When TlAlPAs in Cc is calculated with TM, the electron band mass is 0.07 mₑ.
We ran HSE06 hybrid DFT on orthorhombic Zr2Si3 in No. 43 and found that its DOS within ~0.2 eV of E_F is 0.422 states/eV per atom.
We ran DFT (PBEsol) on orthorhombic B3P2Sb in No. 44 ([100] axis strained uniaxially by +2.4%) and found that its V/N is 13.6 Å³ per atom.
When AcLuTe3 in Cmcm is calculated with HSE06 hybrid DFT, the lowest zone-center optical phonon frequency (negative if imaginary) is 41.65 cm-1.
We ran r2SCAN meta-GGA on orthorhombic BiCs4AsSb4 in No. 42 (lattice fixed to that of Fr4BiAsSb4) and found that its computed band gap is 0.54 eV.
We ran DFT (PBEsol) on orthorhombic Sn2ZrSiO8 in No. 35 (remark: without LO-TO splitting) and found that its ω_max(Γ) is 795 cm-1.
When Be2Si2P3Bi in C2 is calculated with PET-OMat-S (machine-learned potential), the E_form is -0.14 eV/atom.
We ran DFT-LDA on wurtzite AlAs in P63mc (at 4 GPa) and found that its V/N is 21.3 Å³ per atom. In the lab, AlAs (F-43m) at ambient pressure shows a volume of 22.67 Å³/atom (diffraction).
We ran HSE06 hybrid DFT on rhombohedral Al3In2As3P2 in No. 160 and found that its computed band gap is 2.14 eV.
When tetragonal Ca4GeTe5 in No. 79 is calculated with HSE06 hybrid DFT (remark: doubtful), the electron band mass is 0.30 mₑ.
We ran DFT (PBEsol) on Co3Si in Pm-3m (+0.75% biaxial strain in the (111) plane) (remark: without LO-TO splitting) and found that its ω_max(Γ) is 347 cm-1.
When hexagonal PdO2 in No. 186 (biaxially strained by +1% in the (0001) plane) is calculated with rev-vdW-DF2, the elastic strain energy is 2.327 meV atom⁻¹ and the average in-plane stress (tensile positive) is 3.351 GPa.
When GeSi7 in I-42m (+2% biaxial strain in the (001) plane) is calculated with r2SCAN meta-GGA, the computed band gap is 0.44 eV.
We ran DFT (PBEsol) on body-centered tetragonal In and found that its ρ_ph(300 K) in the ab plane is 7.400 uOhm cm, its c-axis ρ_e-ph at room temperature is 7.694 uOhm cm, its electron-phonon mass enhancement parameter λ is 0.872 and its electron mean free path at room temperature is 10.00 nm. When it is measured, the resistivity is 8.33 μΩ cm (in the basal plane, 298 K), the resistivity is 8 μΩ cm (tetragonal, single crystal, along c, 298 K) and the electron–phonon coupling constant is 0.834 (fct, tunnelling spectroscopy).
We ran HSE06 hybrid DFT on Ca4BiTe2Br in I4/mmm (at 1.5 GPa) and found that its lowest zone-center optical phonon frequency (negative if imaginary) is 50.81 cm-1.
When rhombohedral Mg3Ba2Ge in No. 166 is calculated with SevenNet-0 (machine-learned potential), the elastic tensor component C44 is 13.19 GPa, the Poisson's ratio (Hill) is 0.295, the polycrystalline longitudinal sound velocity is 3.372 km/s, the transverse wave speed c_T in a polycrystalline solid is 1.819 km/s and the Debye temperature Θ_D from the average sound velocity is 194.5 K.